crystal, symmetry, case, theory, remark, result, expt.
Ti3V2C5, C2/m, "(010) surface, 8.4 Å film", DFT-PBEsol, -, mean density of states in a window of roughly ±0.2 eV centred on EF 0.267 states/eV per atom, -
tetragonal CuSbAs2, "I-42d, #122", -, DFT-HSE06, -, mean density of states in a window of roughly ±0.4 eV centred on EF 0.066 states/eV per atom, -
Sb4Se3Te3, -, "Pb_Sb center (site 2 of 4) in a sheet, substitution level 1/8", DFT (LDA), doubtful, work function 5.5 eV, -
Ba2TlNbO6, R-3, -, r²SCAN+rVV10, -, computed widest DOS gap near the Fermi level EF 2.732 eV; computed energy separation between the highest filled and lowest empty states 2.732 eV, -
trigonal BaIrGeO6, "P312, #149", "(11-20) surface, 5.1 Å slab", DFT-r2SCAN, "not the ground state; doubtful: differences from other cells or methods may come from unequal k-meshes, smearings or other settings", maximum spin magnetic moment on a single atom 0.346 Bohr magnetons, -
rhombohedral Hf2CSe, "R3m, #160", "(11-20) surface, 6.8 Å slab", HSE03, -, mean density of states in a window of roughly ±0.2 eV centred on EF 0.353 states/eV per atom, -
wurtzite-derived magnesium germanium nitride, -, "Cd_Mg center, with 25% cadmium", GLLB-SC, -, computed widest DOS gap near the Fermi level EF 3.695 eV; computed energy separation between the highest filled and lowest empty states 3.695 eV, "MgGeN2 (Pna21): band gap = 4.28 eV (film, optical transmittance)"
HfTi2N3, P-1, -, BEEF-vdW, -, mean density of states in a window of roughly ±0.4 eV centred on EF 0.432 states/eV per atom, -